Formula  Symmetry  Case  Functional  Remark  Result  experiment
Y₅InN₆ (yttrium indium nitride)  C2/m  -  DFT-PBEsol  -  volume 14 Å³/atom  -
AgCu₂AuSn₂ intermetallic  I4mm  biaxial ε∥ = +1%, (100) plane  DFT-PBE  -  volume 19 Å³/atom  -
Zr₅C₂N₃  R3̄m  under biaxial strain of -2.25% in the (0001) plane, other dimensions fixed  DFT-PBE  -  mean distance to the nearest neighbour 2.276 Å; shortest distance from N to its first shell of neighbours 2.262 Å; longest distance from N to its first shell of neighbours 2.314 Å  -
ferrous chloride  C2/m  +1% uniaxial strain parallel to [010]  DFT-PBEsol  not the ground state; doubtful  density of states within about 0.4 eV of the Fermi level 0.963 states/eV per atom  -
tetragonal lead titanate  -  -0.8% uniaxial strain parallel to [110]  HSEsol  -  calculated smallest direct gap 3.696 eV  -
CaMg₂Sb₂ (calcium magnesium antimonide)  P3̄m1  -  DFT-PBEsol  -  formation energy -0.7 eV/atom  -
ordered W₀.₅Mo₀.₅O₃  P4mm  -  WC  doubtful: the gap is so narrow that the bands may be crossed or inverted  calculated smallest direct gap 0.059 eV  -
InGaAl2P4  R3m  -3% biaxial strain in the (0001) plane, other dimensions held  GFN1-xTB (tight binding)  -  lowest optical phonon at the zone centre (negative if imaginary) 36.57 cm⁻¹  -
ordered Sn₀.₁Si₀.₄Ge₀.₅  R3m  under biaxial strain of +2% in the (0001) plane, other dimensions fixed  AM05  -  density of states within about 0.2 eV of the Fermi level 0.030 states/eV per atom  -
Ag₂CuSn intermetallic  Pm  -  DFT-PBE  -  lattice constant a 5.993 Å; lattice constant b 4.682 Å; lattice constant c 10.22 Å; density 9.222 g/cm³; mean distance to the nearest neighbour 2.832 Å; β of the conventional cell 90.28 °  -
HfO2  Pca21  -  HSE06@PBE  -  calculated band gap 6.3 eV  HfO2 (phase not stated): band gap 5.8 eV (approximate value)
Fe₃Co₂Cu₇ intermetallic  P4̄m2  -  RPBE  -  density of states within about 0.4 eV of the Fermi level 0.832 states/eV per atom; spin polarisation near the Fermi level -64.81 %; largest spin moment on one atom 2.777 μB  -
WSe3  P4/nmm  -  GFN1-xTB (tight binding)  -  volume 31 Å³/atom  -
Pt₃Al₇ intermetallic  Im3̄m  biaxial ε∥ = -1%, (110) plane  MEAM (force field)  doubtful: the cells may differ in a second way, such as a distortion that only some of them made, so their differences needn't come from the stated change  energy relative to the unstrained cell -94.06 meV/atom; mean in-plane stress, positive in tension 2.231 GPa  -
MnP-type nickel monosilicide  -  biaxial ε∥ = -1.5%, (001) plane  SevenNet-l3i5 (machine-learned potential)  -  volume 12 Å³/atom  unstrained NiSi (Pnma): volume 12.10 Å³/atom (diffraction)
Si₄GeC₃  P4̄3m  -2% uniaxial strain parallel to [111]  DFT-PBE  -  energy relative to the unstrained cell 4.821 meV/atom; uniaxial stress, positive in tension -6.175 GPa  -
Mn3FeNi12  P4/mmm  -  MEAM (force field)  without LO-TO splitting  highest zone-center phonon frequency 316 cm-1  -
Ba2HfZrO6  P4/mmm  -  DFT-r2SCAN  doubtful  hole mass (harmonic mean over directions) 1.262 m_e  -
CaScBiTe2Se2  P2/m  -  DFT-PBEsol  -  lowest optical phonon at the zone centre (negative if imaginary) 46.91 cm⁻¹  -
NaPdCdGa₂ intermetallic  P4/nmm  -  DFT-PBEsol  -  formation energy -0.2 eV/atom  -
MgCdZnO3  P-3m1  P-3m1 order with 0% unlike pairs  DFT-PBEsol  -  density 6.476 g/cm³; mean distance to the nearest neighbour 2.168 Å; lattice constant a 3.097 Å; lattice constant c 15.44 Å  -
CuGaBS4  I-4  -  MACE-MPA-0 (machine-learned potential)  -  shear modulus (Hill average) 27.51 GPa; Young's modulus (Hill average) 69.81 GPa; elastic constant C11 82.64 GPa; elastic constant C12 53.66 GPa; elastic constant C13 30.76 GPa; elastic constant C33 67.32 GPa  -
LuGaO3  P3m1  -3.6% biaxial strain in the (0001) plane  RPBE+D3  -  calculated smallest direct gap 0.995 eV  -
Li₂CdSiSe₄  I4̄  -  DFT-PBEsol  -  formation energy -0.8 eV/atom  -